Q: What does RPBE give for cotunnite-type strontium hydride(001) surface (space group #62) (7.2 Å slab) (remark: doubtful: it includes the strain energy of another functional's geometry)?
A: The surface energy is 0.42 J m⁻².

Q: What does HSE06 hybrid DFT give for ordered Cd0.5Zn0.5Te(11-20) surface (space group #156) (9.0 Å slab)?
A: The calculated direct band gap is 2.520 eV.

Task: estimate the DFT (PBEsol) result for ordered Cd0.25Zn0.75S (space group #38).
Answer: calculated electronic band gap 1.76 eV
Measurements on Cd0.25Zn0.75S (alloy, P63mc) find a band gap of 3.2 eV (film, optical absorption).

Task: estimate the DFT (PBEsol) result for CoVSi(110) surface (space group #216) (11.5 Å slab) (remark: doubtful: it includes the strain energy of another functional's geometry).
Answer: surface energy 3.10 J m⁻²

Q: What does rSCAN give for NbTaK2O6 (space group #225) (remark: doubtful: it includes the strain energy of another functional's geometry)?
A: The enthalpy of mixing ΔH_mix from the Pm-3m end members KTaO3 and KNbO3 is 0.474 meV atom⁻¹.

Task: estimate the MACE-MPA-0 (machine-learned potential) result for PtNiSi2 (space group Pmn21).
Answer: ΔHf -0.58 eV per atom

Q: What does DFT-LDA give for ordered ZnTe0.25Se0.75 (space group #215) (remark: doubtful: it includes the strain energy of another functional's geometry)?
A: The enthalpy of mixing ΔH_mix from the F-43m end members ZnTe and ZnSe is 18.61 meV atom⁻¹.

Task: estimate the DFT (PBE) result for Ga2InAs2Sb (space group #156).
Answer: density of electronic states g(E) within roughly 0.4 eV on either side of the Fermi level 0.036 states/eV per atom

Q: What does DFT (PBE) give for a (100) film of Au3In (about 7 Å thick, with Li for the outermost Au)?
A: The density of electronic states g(E) within roughly 0.2 eV on either side of the Fermi level is 0.488 states/eV per atom.

Task: estimate the PET-OMat-S (machine-learned potential) result for a neutral Mo-on-W antisite (Mo(W)) (site 1 of 2) in MoW2NbS8 (space group #156) (36-atom supercell, referenced to the pure elements) (remark: doubtful: it includes the strain energy of another functional's geometry).
Answer: energy of formation -0.20 eV

Task: estimate the r2SCAN meta-GGA result for Mo replacing Ti (Mo(Ti)) in HfTiCN (space group #119) (substituted fraction x = 1/8).
Answer: density of electronic states g(E) within roughly 0.4 eV on either side of the Fermi level 0.264 states/eV per atom

Task: estimate the DFT (PBEsol) result for a neutral Zn monovacancy (V(Zn)) (12-fold site) in Zn13Sr (space group #226) (Sr-rich limit, 28-atom supercell).
Answer: energy of formation -0.07 eV